Computed values

Calculations on SrP2Se6 (P21) with r2SCAN yield a mean atomic volume of 29.9 Å3/atom.
With r2SCAN+rVV10, we obtain for triclinic As₂TeS₂ (#2) a mean atomic volume of 26.6 Å3/atom.
Calculations on orthorhombic Co₃V₅Y (#25) with r2SCAN yield a mean atomic volume of 14.2 Å3/atom.
With r2SCAN+rVV10, we obtain for orthorhombic CuLuSrTe₃ (#63) a mean atomic volume of 28.6 Å3/atom.
Calculations on orthorhombic vanadyl phosphate (VO(PO₄)) (#63) with r2SCANh yield a mean atomic volume of 12.7 Å3/atom. Measurements on VO(PO4) (Pnma) find a volume of 11.87 Å³/atom (diffraction).
With r2SCAN+U+rVV10, we obtain for orthorhombic IrTiF₅ (#65) a mean atomic volume of 16.3 Å3/atom.
Calculations on Zn2ZrS4 (Cm) with r2SCAN+rVV10 yield a mean atomic volume of 20.6 Å3/atom.
Calculations on monoclinic GeAs₂S₅ (#14) with r2SCAN+rVV10 yield a mean atomic volume of 24.5 Å3/atom.
Calculations on trigonal Mo₂Sc₄C₃O₃ (#164) with r2SCAN yield a mean atomic volume of 10.9 Å3/atom.
With r2SCAN+rVV10, we obtain for monoclinic SnLa₂O₅ (#15) a mean atomic volume of 13.9 Å3/atom.
With r2SCAN, we obtain for monoclinic Mn₃GeP₄ (#8) a mean atomic volume of 20.3 Å3/atom.
With r2SCAN+rVV10, we obtain for triclinic MnSi₂Bi (#2) a mean atomic volume of 18.1 Å3/atom.
With r2SCAN+U, we obtain for LuCu2O4 (I41/a) a mean atomic volume of 10.5 Å3/atom.
Calculations on Sr3AgNb3O11 (Cmc21) with r2SCAN yield a mean atomic volume of 14.5 Å3/atom.
Calculations on monoclinic SiP₂N₄S (#7) with r2SCAN+rVV10 yield a mean atomic volume of 12.8 Å3/atom.
With r2SCAN+U, we obtain for monoclinic Fe₃Ni₃La₅O₁₈ (#8) a mean atomic volume of 11.7 Å3/atom.